{"compound": "Sr2FeTaO6", "space_group": "P4/mmm", "system": "+0.8% uniaxial strain along [100]", "method": "r2SCAN", "volume [Å³/atom]": 12.8, "experiment": "unstrained Sr2FeTaO6 (P21/c): volume = 12.57 Å³/atom (diffraction)"}
{"compound": "Rb3LiO2", "space_group": "Pn-3m", "method": "PBEsol", "mean electron mass [m_e]": 0.38}
{"compound": "T2-V5B2Si", "system": "uniaxial strain ∥ [001]: -1%", "method": "r2SCAN", "lattice constant a [Å]": 5.769, "lattice constant c [Å]": 10.60, "density [g/cm³]": 5.731, "mean distance to the nearest neighbour [Å]": 2.176, "shortest distance from V to its first shell of neighbours [Å]": 2.220, "longest distance from V to its first shell of neighbours [Å]": 2.650, "experiment": "unstrained V5B2Si (T2, I4/mcm): a = 5.81, c = 10.79 Å (X-ray powder diffraction)"}
{"compound": "In5AlP6", "space_group": "P-4m2", "method": "PBEsol", "volume [Å³/atom]": 24.5}
{"compound": "Na2MnZnSb2", "space_group": "P-4m2", "system": "+1% isotropic strain within the (001) plane", "method": "SevenNet-0 (machine-learned potential)", "volume [Å³/atom]": 25.3}
{"compound": "Ge2Bi2S5", "space_group": "Cm", "method": "PET-MAD-S 1.6 (machine-learned potential)", "energy of formation [eV/atom]": -0.31}
{"compound": "SmPd2Ga2", "space_group": "I4/mmm", "method": "MACE-MPA-0 (machine-learned potential)", "remark": "doubtful: it relaxed to a cell whose proportions differ from the given one's by over 8%", "volume [Å³/atom]": 19.3, "experiment": "volume = 18.52 Å³/atom (298 K, diffraction)"}
{"compound": "PdNi3", "space_group": "Pmmm", "method": "PBEsol", "net moment [μB/atom]": 0.59, "experiment": "Ni0.75Pd0.25 (alloy, Fm-3m): saturation moment per atom = 0.59 μB"}
{"compound": "tetragonal ZrO2", "method": "B3LYP", "calculated band gap [eV]": 6.05, "experiment": "band gap = 5.8 eV (tetragonal)"}
{"compound": "GeSnSeTe", "space_group": "P-6m2", "method": "rev-vdW-DF2", "density of states within about 0.2 eV of the Fermi level [states/eV per atom]": 0.072}
{"compound": "CdHgSSe", "space_group": "R3m", "method": "PBE", "energy of formation [eV/atom]": -0.38}
{"compound": "VNbO4", "space_group": "P-421m", "method": "CHGNet 0.3.0 (machine-learned potential)", "lowest optical phonon at the zone centre (negative if imaginary) [cm⁻¹]": -29.23}
{"compound": "Au2In6Sn", "space_group": "P-3m1", "system": "P3m1 order with 33% unlike pairs", "method": "r2SCAN", "remark": "doubtful", "density of states within about 0.4 eV of the Fermi level [states/eV per atom]": 0.321}
{"compound": "Cd3Zn5S8", "space_group": "P3m1", "method": "PBEsol", "lowest optical phonon at the zone centre (negative if imaginary) [cm⁻¹]": 20.17}
{"compound": "BaB6", "space_group": "Pm-3m", "system": "-1.5% isotropic strain within the (111) plane", "method": "AM05", "volume [Å³/atom]": 10.7, "experiment": "unstrained BaB6 (Pm-3m): volume = 11.11 Å³/atom (diffraction)"}
{"compound": "Sn2Pb3Si3", "space_group": "P3m1", "method": "MACE-MPA-0 (machine-learned potential)", "shear modulus (Hill average) [GPa]": 13.67, "Young's modulus (Hill average) [GPa]": 37.20, "elastic constant C11 [GPa]": 62.56, "elastic constant C12 [GPa]": 36.07, "elastic constant C13 [GPa]": 33.21, "elastic constant C33 [GPa]": 69.69}